Computed values

At the HSE06 level, BaSb2O(BO3)2 (Pnma) shows a calculated minimum direct energy gap of 4.39 eV and a calculated fundamental gap including spin–orbit effects of 4.21 eV. At the HSE06 level, Sr3Ge2O7 (I4/mmm) shows a calculated minimum direct energy gap of 4.04 eV. At the HSE06 level, TiGeO4 (Cmmm) shows a calculated minimum direct energy gap of 2.97 eV, a ρ_calc of 5.20 g cm⁻³ and a formation energy with respect to competing phases of 24 meV atom⁻¹. According to r2SCANh, monoclinic HfO2 (P21/c) has a calculated minimum direct energy gap of 5.57 eV, a calculated fundamental gap including spin–orbit effects of 5.49 eV, a ρ_calc of 10.14 g cm⁻³ and a formation energy with respect to competing phases of -395 meV atom⁻¹. Experiment gives HfO2 (P21/c) a smallest direct gap of 5.61 eV (monoclinic, powder, 300 K, diffuse reflectance), a band gap of 6.0 eV (monoclinic, approximate) and a density of 10050 kg/m³ (monoclinic). At the HSE06 level, Ca2V3O8 (C2/m) shows a calculated minimum direct energy gap of 2.68 eV. According to HSE06, Zn3AlRhO6 (R3m) has a calculated minimum direct energy gap of 2.87 eV. According to HSE06, AlLa3O6 (Cmc21) has a calculated minimum direct energy gap of 5.89 eV, a calculated fundamental gap including spin–orbit effects of 5.84 eV, a ρ_calc of 5.79 g cm⁻³ and a formation energy with respect to competing phases of 20 meV atom⁻¹. According to HSE06, MoCaSr2O6 (P21/c) has a calculated minimum direct energy gap of 3.83 eV. When it is measured, the band gap is 2.7 eV (powder, diffuse reflectance). According to HSE06, SrCaSn (Pnma) has a calculated minimum direct energy gap of 0.67 eV. At the HSE06 level, CaCu2S2 (P-3m1) shows a calculated minimum direct energy gap of 2.48 eV. According to HSE06, scheelite-type barium molybdate (I41/a) has a calculated minimum direct energy gap of 5.59 eV and a calculated fundamental gap including spin–orbit effects of 5.58 eV. As measured, it has an optical gap of 4.5 eV (scheelite, powder, ball-milled 5 h at 500 rpm, crystallite size 24 nm, UV-Vis absorption) and an optical gap of 4.3 eV (scheelite, powder, solid-state synthesis at 900 C, crystallite size 154 nm, UV-Vis absorption). According to HSEsol, spinel zinc indate (Fd-3m) has a calculated minimum direct energy gap of 3.01 eV, a ρ_calc of 6.89 g cm⁻³ and a formation energy with respect to competing phases of 32 meV atom⁻¹. According to HSE06, Zr2CaBaO6 (I4mm) has a calculated minimum direct energy gap of 4.89 eV, a calculated fundamental gap including spin–orbit effects of 4.88 eV, a ρ_calc of 5.23 g cm⁻³ and a formation energy with respect to competing phases of 71 meV atom⁻¹. According to HSE06, MoAlO3 (P21/m) has a calculated minimum direct energy gap of 2.86 eV. At the HSE06 level, NiLaCl (P-3m1) shows a calculated minimum direct energy gap of 0.69 eV. At the HSE06 level, In4Te3 (Pnnm) shows a calculated minimum direct energy gap of 0.48 eV. In the lab, it shows a band gap of 0.48 eV.